{"compound": "La2Ni3", "space_group": "Cmce", "system": "-1% uniaxial strain along [001]", "method": "MS2", "computed energy gap [eV]": 0.00}
{"compound": "Hf₃Pt₂NiAl₃", "space_group": "P6̄2m", "system": "+0.8% uniaxial strain along [0001]", "method": "AM05+SOC", "electronic DOS in a window of about ±0.2 eV centered on the Fermi energy [states/eV per atom]": 0.323}
{"compound": "carborundum", "space_group": "P3m1", "system": "+2% biaxial strain in the (11-20) plane", "observed": "unstrained SiC (R3m): volume 10.35 Å³/atom (diffraction)", "method": "GGA-PBEsol", "volume per atom [A^3/atom]": 10.7}
{"compound": "SiH3Br", "space_group": "Cmc21", "method": "r2SCAN-L", "remark": "doubtful: it includes the strain energy of another functional's geometry", "formation energy [eV atom⁻¹]": -0.29}
{"compound": "K2AuCuSe2", "space_group": "C2/m", "method": "HSE06", "a-axis lattice constant [Å]": 15.01, "b [Å]": 4.911, "c-axis lattice parameter [Å]": 5.282, "density [g cm⁻³]": 4.235, "average nearest-neighbor distance ⟨d_NN⟩ [Å]": 2.661, "angle between the a and c axes of the conventional cell [degrees]": 90.74}
{"compound": "ramsdellite titanium(IV) oxide", "space_group": "Pnma", "system": "+1.5% uniaxial strain along [010]", "observed": "unstrained TiO2 (anatase, I41/amd): electron mass 1 m_e (smallest effective mass, slightly oxygen-deficient)", "method": "GGA-PBEsol", "electron effective mass m* [m0]": 2.48}
{"compound": "tetragonal barium tungsten oxide", "method": "HSE06", "volume per atom [A^3/atom]": 17.0}
{"compound": "NaBaLaBr₆", "space_group": "P3", "method": "AM05", "volume per atom [A^3/atom]": 30.5}
{"compound": "Cs₂NaCrF₆", "space_group": "Fm3̄m", "observed": "Cs2NaCrF6 (R-3m): volume 17.06 Å³/atom (diffraction)", "method": "B1WC", "volume per atom [A^3/atom]": 16.1}
{"compound": "Sc₃In₂Ga₂N₇", "space_group": "R3m", "method": "r²SCAN", "formation energy [eV atom⁻¹]": -0.95}
{"compound": "Hf₂Zr₂Se₇Te", "space_group": "Cm", "system": "at 1.5 GPa", "method": "rVV10", "volume per atom [A^3/atom]": 25.6}
{"compound": "Cr13CoIr2", "space_group": "P4/mmm", "method": "GGA-PBEsol", "remark": "doubtful", "magnetic moment [μB per atom]": 0.40}
{"compound": "HfPd₅", "space_group": "Cmmm", "method": "HSEsol", "electronic DOS in a window of about ±0.2 eV centered on the Fermi energy [states/eV per atom]": 0.214}
{"compound": "Si₅C₃", "space_group": "P4̄m2", "system": "at 3 GPa", "method": "LDA", "remark": "doubtful", "electronic DOS in a window of about ±0.2 eV centered on the Fermi energy [states/eV per atom]": 0.221}
{"compound": "Ti₄CN₃", "space_group": "Cmmm", "system": "-0.8% uniaxial strain along [010]", "method": "PET-OMAD-S (machine-learned potential)", "volume per atom [A^3/atom]": 9.4}
{"compound": "LaIr₂Al₂", "space_group": "I4/mmm", "method": "r²SCAN", "volume per atom [A^3/atom]": 19.1}